Computed values

Pb2VO2(SeO3)2Cl (P21) / r2SCAN0 / calculated bandgap 3.53 eV [expt.: Pb2VO2(SeO3)2Cl (monoclinic): band gap = 2.41 eV]
C15 ScIr2 (Fd-3m) / BEEF-vdW, with its ensemble's spread / heat of formation -0.72 eV per atom [expt.: formation enthalpy = -199 kJ/mol, or -0.687 eV per atom (by direct synthesis calorimetry)]
1T-ZrS2 (P-3m1), on the r2SCAN+rVV10 structure / evGW0 / calculated bandgap 2.06 eV [expt.: band gap = 1.68 eV (1T octahedral layered)]
rock-salt EuSe / PBEsol / aggregate shear modulus 36.1 GPa / effective isotropic Young modulus Y 87.5 GPa / polycrystalline Poisson's ratio ν 0.213 / elastic tensor component C11 139 GPa / elastic tensor component C12 6.9 GPa / elastic tensor component C13 6.9 GPa [expt.: C11 = 116 GPa (cubic, 77 K), C12 = 12 GPa (cubic, 77 K)]
Cs3Sb2I9 (P-3m1) / PBE / calculated bandgap 1.58 eV [expt.: band gap = 2.05 eV (layered perovskite)]
Nd10OSe14 (I4_1/acd) / HSE06+D3 / V/N 24.3 A^3/atom [expt.: volume = 25.10 Å³/atom (293 K, diffraction)]
Cs2CdGe3Se8 (P2_12_12_1) / HSE06 / heat of formation -0.74 eV per atom
cubic NiSe2 / MS2 / spin magnetic moment of Ni 1.28 μB
karrooite (MgTi2O5) (Cmcm), on the r2SCAN structure / PBE0 / calculated smallest direct band-gap energy Eg,dir 5.29 eV [expt.: band gap = 3.4 eV (pseudobrookite)]
B2 CsI / rVV10 / heat of formation -1.61 eV per atom [expt.: formation enthalpy = -346.6 kJ/mol, or -1.796 eV/atom (298.15 K, evaluated thermochemical data)]
α-TeO2 (P41212) / HSE06 / calculated bandgap 4.12 eV [expt.: band gap = 3.69 eV (powder, 295 K, diffuse reflectance)]
Ti3O5(OH)2 (C2/m) / SCAN / heat of formation -2.72 eV per atom
orthorhombic bixbyite Mn2O3 / HSE06 (remark: in its own antiferromagnetic order) / magnetic moment 0.00 Bohr magnetons per atom
AlB2-type CrB2 / revTPSS / aggregate shear modulus 210 GPa / effective isotropic Young modulus Y 500 GPa / polycrystalline Poisson's ratio ν 0.190 / elastic tensor component C11 631 GPa / elastic tensor component C12 130 GPa / elastic tensor component C13 118 GPa [expt.: shear modulus = 175 GPa (single crystal, 300 K, rectangular parallelepiped resonance), Young's modulus = 540 GPa, Poisson's ratio = 0.207 (300 K, Hill average of measured elastic constants), C11 = 583.7 GPa (single crystal, 300 K, rectangular parallelepiped resonance), C12 = 117.3 GPa (single crystal, 300 K, rectangular parallelepiped resonance), C13 = 119.7 GPa (single crystal, 300 K, rectangular parallelepiped resonance)]
LuCoC2 (Amm2) / r2SCAN+rVV10 / V/N 11.2 A^3/atom
CaC2-type LuC2 (I4/mmm) / r2SCAN / length of lattice vector a 3.566 angstrom / unit-cell parameter c 6.033 angstrom [expt.: a = 3.563, c = 5.964 Å (diffraction)]